Al2GaInO6 [R3], (0001) biaxial strain, ε = -1.2%
functional: PBE0@PBE
theoretical E_gap: 5.55 eV

Ge2IrNi [Pmn2_1], (001) biaxial strain, ε = -0.5%
functional: PBE
average volume per atom: 15.0 Å³ per atom

Ge3Sb4 [P6_3/m]
functional: HSE06
theoretical E_gap: 0.00 eV

MnP-type platinum monosilicide
functional: SevenNet-0 (machine-learned potential)
formation energy: -0.67 eV per atom
lab value: formation enthalpy -120 kJ/mol (298.15 K)

perovskite caesium cadmium fluoride
functional: PBEsol
shear modulus (VRH average): 26.69 GPa
Hill Young's modulus EH: 70.36 GPa
C11: 113.5 GPa
C12: 39.99 GPa
C44: 21.50 GPa
lab value: shear modulus 28.04 GPa (cubic perovskite, 298 K, Hill average of single-crystal elastic constants, ultrasonic pulse), C11 107.8 GPa (elastic wave velocities), C12 40.5 GPa (elastic wave velocities), C44 25 GPa (elastic wave velocities)

PtS4Zr [P2/m]
functional: PBE+D3(BJ)
formation energy: -0.96 eV per atom

O6ScTi2Y [P-3m1]
functional: PBE
formation energy: -3.16 eV per atom

AsGa4N3 [Cm]
functional: PET-MAD-S 1.6 (machine-learned potential)
formation energy: -0.30 eV per atom

alpha-molybdenum(III) chloride, (001) biaxial strain, ε = -3.6%
functional: rVV10
average volume per atom: 21.6 Å³ per atom
lab value: unstrained MoCl3 (C2/m): volume 22.22 Å³/atom (diffraction)

AuNi [P4/mmm], spin-unpolarized
functional: r2SCAN+rVV10
remark: doubtful
electronic density of states near the Fermi level (within about 0.4 eV): 1.077 states/eV per atom

ReS2Se2V [P3m1]
functional: PBEsol
remark: doubtful: it includes the strain energy of another functional's geometry
formation energy: -0.57 eV per atom

AlPO4 (aluminium orthophosphate) [I-42m]
functional: HSE06
theoretical E_gap: 6.81 eV
lab value: AlPO4 (phase not stated): optical gap 8.1 eV

GeLaO7SiY [P1], (010) biaxial strain, ε∥ = +3.6%, ε⊥ = 0
functional: PBE
conduction-band effective mass: 0.49 m0

Ba2RuNbO6 [P4/mmm]
functional: SCAN
electronic density of states near the Fermi level (within about 0.2 eV): 0.469 states/eV per atom
maximum site-projected spin moment: 0.001 μB

Si2TaTi [Pmmm]
functional: PBE
remark: without LO-TO splitting
ω_max(Γ): 388 cm⁻¹

N2TiW [P-6m2], at 2 GPa
functional: PBEsol
electronic density of states near the Fermi level (within about 0.2 eV): 0.468 states/eV per atom
average Fermi velocity: 2.508 10⁵ m/s

HfO8Ti2W [Imm2], ε_[010] = -0.8%, uniaxial
functional: r2SCAN
remark: doubtful: the average over energy may be far from the value at the Fermi level itself, and can even change the other way
electronic density of states near the Fermi level (within about 0.4 eV): 0.282 states/eV per atom
spin polarization around the Fermi energy: 73.31 %

CoFe2Mn [Cmmm], (100) biaxial strain, ε∥ = +4.5%, ε⊥ = 0
functional: rVV10
electronic density of states near the Fermi level (within about 0.2 eV): 1.219 states/eV per atom
average Fermi velocity: 2.507 10⁵ m/s
spin polarization around the Fermi energy: 13.22 %
maximum site-projected spin moment: 2.380 μB

GeSi4 [R3m], -1% biaxial strain in the (10-10) plane
functional: PBEsol
conduction-band effective mass: 0.28 m0

SbTe4 [P4/mcc], (001) biaxial strain, ε∥ = +2.4%, ε⊥ = 0
functional: PET-OMat-S (machine-learned potential)
strain-induced change in total energy: 7.369 meV per atom
mean in-plane normal stress in the tension-positive convention: 1.158 GPa

B2 nickel monoaluminide [Pm-3m], (001) biaxial strain, ε = +1.5%
functional: r2SCAN
electronic density of states near the Fermi level (within about 0.2 eV): 0.413 states/eV per atom
average Fermi velocity: 7.369 10⁵ m/s
mean in-plane normal stress in the tension-positive convention: 2.668 GPa

In3Li5O4 [Pm], at 4 GPa
functional: PBEsol
theoretical E_gap: 0.00 eV

ε-iron monosilicide [P2_13]
functional: r2SCAN+rVV10
average volume per atom: 10.6 Å³ per atom

rutile titanium(IV) oxide, (100) biaxial strain, ε∥ = +2.4%, ε⊥ = 0
functional: PBEsol
average nearest-neighbor distance ⟨dNN⟩: 1.973 Å
minimum distance from O to its nearest neighbors: 1.973 Å
longest O–X distance (X = first-shell neighbor): 2.014 Å